Calculated properties

We ran PBEsol on CuZnGe (space group F-43m) (wavelength: 633, thickness: 10) and found that its yellowness (b*) is -17, its C* is 18, its solar absorptivity of a planar surface is 28 %, its daylight transmittance at a film thickness of 10 nm is 17 %, its width of the photon-energy range with indefinite permittivity is 0.00 eV and its variation of reflectance R with polarisation at 633 nm is 0 points.
When Bi3 Mg4 Na4 Sb1 (space group Pmc21, #26) is calculated with r²SCAN+rVV10, the crystal density is 4.78 g/cc, the decomposition energy (negative if stable) is 7 meV per atom and the atomisation energy per atom is 2.40 eV/atom.
We ran PBE on Bi2 Cs1 I1 K4 (space group P4/mmm, #123) and found that its calculated band-gap energy is 0.00 eV.
When zinc hydroxyfluoride (space group Cc, #9) is calculated with r2SCAN, the calculated lowest direct bandgap is 3.76 eV.
When Ca1 Mg1 Si2 Zn2 (space group P-6m2, #187) is calculated with r2SCAN, the magnetization M is 0.00 Bohr magnetons per atom.
When Pb(SCN)2 (space group C2/c) is calculated with r2SCAN, the crystal density is 4.04 g/cc, the decomposition energy (negative if stable) is 250 meV per atom and the atomisation energy per atom is 4.74 eV/atom. In the lab, it shows a density of 3.82 g/cm³ (298 K).
When Cs2BaF4 (space group Cmmm) is calculated with HSE06, the calculated lowest direct bandgap is 7.17 eV.
When C3 O9 Sr2 Tl2 (space group I213, #199) is calculated with r2SCAN, the V/N is 14.8 A^3/atom.
When Ba1 S3 Te1 (space group Pnma, #62) (temperature: 300) is calculated with Boltzmann equation in PET-MAD, on a structure that the potential relaxed and DFT didn't, the mean lattice thermal conductivity κ_L at 300 K (BTE, machine learning potential) is 0.54 W/(m·K), the phonon thermal conductivity in the direction of highest conductivity at 300 K from Boltzmann transport calculations with an ML potential is 0.57 W/(m·K), the lattice thermal conductivity along the least conductive direction at 300 K (BTE, machine-learned potential) is 0.52 W/(m·K), the lattice thermal conductivity anisotropy ratio κ_max/κ_min at 300 K (BTE, machine-learned potential) is 1.09, the direction-averaged LTC in the isotopically pure limit at 300 K (MLP-based phonon BTE) is 0.55 W/(m·K) and the avg. phonon linewidth/frequency (300 K, BTE, ML potential) is 7.9 %.
We ran PBE on Th3Ga (space group Cmcm) and found that its V/N is 29.6 A^3/atom.
We ran r²SCAN+rVV10 on Lu2 Ni1 Sn6 (space group Cmmm, #65) and found that its average C_abs/V of a small sphere in water (λ = 700–1350 nm) is 4.0 μm² per μm³ and its average C_abs/V of a small sphere in water (λ = 400–700 nm) is 12.8 μm² per μm³.
When Cl4 I2 Na2 Te1 (space group C2/m, #12) is calculated with r²SCAN+rVV10, the magnetization M is 0.00 Bohr magnetons per atom.
We ran the Bethe-Salpeter equation (on r²SCAN's bands) on Cs2TlYBr6 (space group Fm-3m) and found that its total oscillator strength of the lowest bright exciton is 0.32 per nm³, its exciton singlet–triplet splitting is 329.1 meV, its S_1 exciton binding energy (BSE) is 0.634 eV and its first bright exciton energy above S_1 is 0.000 meV.
We ran r²SCAN+rVV10 on SiB2O5 (space group P1) and found that its E_form is -2.70 eV/atom.
We ran r2SCAN on Au1 Br1 I3 Sb1 (space group P1, #1) and found that its magnetization M is 0.00 Bohr magnetons per atom.
When hexaiododisilane (space group R-3, #148) is calculated with the Bethe-Salpeter equation (on r²SCAN's bands), the S_1 exciton binding energy (BSE) is 0.897 eV, the first bright exciton energy above S_1 is 168 meV, the total oscillator strength of the lowest bright exciton is 0.54 per nm³, the oscillator strength of the first bright exciton along its strongest polarization direction is 1.6 per nm³ and the exciton singlet–triplet splitting is 305.7 meV.
When Cl2 N1 Sc1 Ti1 (space group P3m1, #156) is calculated with r²SCAN+rVV10, the solar absorptivity of a planar surface is 56 %, the −ε′/ε″ (633 nm) is 0.00 and the R(633 nm) is 33 %.
When avogadrite (KBF4) (space group Pnma) is calculated with HSE06, the calculated band-gap energy is 10.83 eV.
We ran r2SCAN on Ni1 P4 Si3 (space group P-43m, #215) and found that its calculated band-gap energy is 0.63 eV.
We ran r²SCAN+D4 on HP3-silicon disulfide and found that its magnetization M is 0.00 Bohr magnetons per atom.
We ran Boltzmann equation in r²SCAN on Cu1 O1 P1 Th1 (space group R-3m, #166) (temperature: 300) and found that its κ_l,avg (300 K, phonon BTE, r2SCAN) is 6.60 W/(m·K), its lowest directional κ_L at 300 K (r2SCAN) is 4.10 W/(m·K), its lattice thermal conductivity anisotropy κ_max/κ_min at 300 K (r2SCAN) is 1.9, its mean relative phonon linewidth at 300 K (r2SCAN) is 1.4 % and its proportion of κ_L due to wave-like phonon tunnelling at 300 K (Boltzmann equation, r2SCAN) is 2 %.
We ran r²SCAN+rVV10 on As2 Au1 K5 (space group P63/mmc, #194) and found that its V/N is 33.5 A^3/atom. In the lab, As2 Au1 K5 (P63/mmc) shows a volume of 34.15 Å³/atom (diffraction).
When rhenium sulfide selenide (space group F-43m, #216) is calculated with r2SCAN, the crystal density is 8.66 g/cc, the decomposition energy (negative if stable) is 7 meV per atom and the atomisation energy per atom is 4.91 eV/atom.
We ran r²SCAN+rVV10 with independent particles and HSE06's gap, where absorption reaches 1 per μm on Li1 Se2 Y1 (space group P3m1, #156) (remark: by direct transitions alone, 2.11 eV above the indirect gap) and found that its photon energy at which the absorption coefficient reaches 1 μm⁻¹ is 3.19 eV.
We ran r2SCAN on As4 Ca1 Th3 (space group Pm-3m, #221) and found that its E_form is -1.62 eV/atom.
When ordered Ba0.5Ca0.5Bi (space group P21/m, #11) is calculated with r²SCAN+rVV10, the calculated band-gap energy is 0.00 eV.
When Cu1 Rb1 Te1 (space group Pmma, #51) is calculated with a relaxation time of 10 fs in r²SCAN with spin-orbit coupling, the maximum n-type power factor at 600 K (τ = 10 fs) is 11.2 μW/(cm K²) and the maximum p-type power factor at 600 K (τ = 10 fs) is 21.9 μW/(cm K²).
We ran r2SCAN on Ac3 Th1 (space group P4/mmm, #123) and found that its crystal density is 9.06 g/cc, its decomposition energy (negative if stable) is 96 meV per atom, its atomisation energy per atom is 4.05 eV/atom and its total DOS at the Fermi energy is 1.64 per eV per atom.
When Br4 K3 Nb1 O2 (space group Amm2, #38) is calculated with r²SCAN+rVV10, the magnetization M is 0.00 Bohr magnetons per atom.
We ran r2SCAN on H2 V3 (space group C2/m, #12) and found that its highest Γ-point phonon frequency without LO–TO splitting is 1911 cm-1, its lowest optic-mode frequency ω_opt,min is 137 cm-1 and its frequency ω for in-phase motion of hydrogen and its periodic copies is 1147 cm-1.
When LiAsF6 (space group R-3) is calculated with r2SCAN, the V/N is 11.5 A^3/atom.
We ran r2SCAN on Cu2 Ge1 Pt1 (space group P4/mmm, #123) and found that its calculated band-gap energy is 0.00 eV.